PbHgTe2 (P-4m2); MACE-MPA-0 (machine-learned potential); E_f: -0.2 eV/atom
WNbSiGe (Pmm2); PBE (remark: doubtful: it includes the strain energy of another functional's geometry); E_f: -0.1 eV/atom
V2O5 (I4/mmm); RPBE; average DOS within approximately ±0.2 eV of the Fermi level: 0.291 states/eV per atom
B2 NiAl (Pm-3m); SevenNet-l3i5 (machine-learned potential); arithmetic mean of the Voigt and Reuss shear moduli: 45.23 GPa; VRH-averaged elastic modulus E: 124.2 GPa; c11: 190.8 GPa; c12: 148.7 GPa; c44: 75.08 GPa [expt.: shear modulus 71.5 GPa (B2, 298 K), Young's modulus 193 GPa (polycrystal, 295 K), C11 211.5 GPa (single crystal), C12 135.4 GPa (single crystal), C44 113 GPa (β2 (CsCl type), single crystal, 298 K)]
triclinic Ge₂HfSiN₄O₂ (P1, triclinic), +2% uniaxial strain along [010]; PET-OMAD-S (machine-learned potential); mean atomic volume: 15 A^3/atom
orthorhombic ZrPb₃F₁₀ (Pmmm, orthorhombic); PET-MAD-S 1.6 (machine-learned potential) (remark: without LO-TO splitting); highest phonon wavenumber at q = 0 (without LO–TO splitting): 512 cm-1
trigonal InScN₂ (P3̄m1, trigonal), -2.4% uniaxial strain along [0001]; PBEsol; computed Eg: 0.8 eV
tetragonal Si₃C (P4̄m2, tetragonal), +1.2% biaxial strain in the (001) plane; LDA; mean atomic volume: 15 A^3/atom